Calculated properties

Compound; Space group; Case; Method; Remark; Result; experiment
MgAl₂S₄; I-4, #82; -; B3LYP; -; calculated VBM–CBM gap 4.99 eV; MgAl2S4 (Pnma): band gap = 4.14 eV (single crystal, 300 K, optical energy gap)
BaSrOTe; P4/nmm, #129; 1 + 1 superlattice; GAM; -; average electron effective mass 0.39 m0; -
CoNiSi₂; P2₁, #4; -; PBEsol; -; E_form -0.64 eV atom⁻¹; -
Mn₂FeIr₂CoAlGa; Pmm2, #25; 1 + 1 superlattice; HISS; doubtful: the cells may differ in a second way, such as a distortion that only some of them made, so their differences needn't come from the stated change; "D(E) averaged from about 0.4 eV below to about 0.4 eV above EF 0.285 states/eV per atom; DOS spin polarization near EF -11.11 %"; -
MnCoFe₆Pd₂Ni₂; Pm, #6; 1 + 1 superlattice; r2SCAN; -; magnetic moment per atom 2.01 μB/atom; -
Hf2CoNi; Amm2; -; r2SCAN; -; E_form -0.42 eV atom⁻¹; -
MgHfNbC; P2/m; 1 + 1 superlattice; PBEsol; -; volume per atom 16.6 Å^3/atom; -
full-Heusler MnCo₂Ge; -; -; PBEsol+DMFT; -; "largest long-lived d-shell local moment in the paramagnetic state 3.370 μ_B; maximum short-time (τ = 0) d-shell moment 3.554 μ_B"; -
NbS₂; P6₃/mmc, #194; -; HSE06+D3(BJ); -; volume per atom 17.6 Å^3/atom; -
TaIr₅; C2/m, #12; -; PBEsol; -; volume per atom 14.5 Å^3/atom; -
LaZrMn₄; Pmma, #51; 2 + 2 superlattice; PBEsol; -; "mass density 8.252 g/cc; avg. NN distance rNN 2.529 Å; cell length a 5.162 Å; cell length b 4.847 Å; c 7.235 Å; average distance from Zr to its 16 nearest neighbors 2.947 Å"; -
Ag₄PtAu; P-3m1, #164; 1 + 1 superlattice; HSEsol; -; D(E) averaged from about 0.4 eV below to about 0.4 eV above EF 0.252 states/eV per atom; -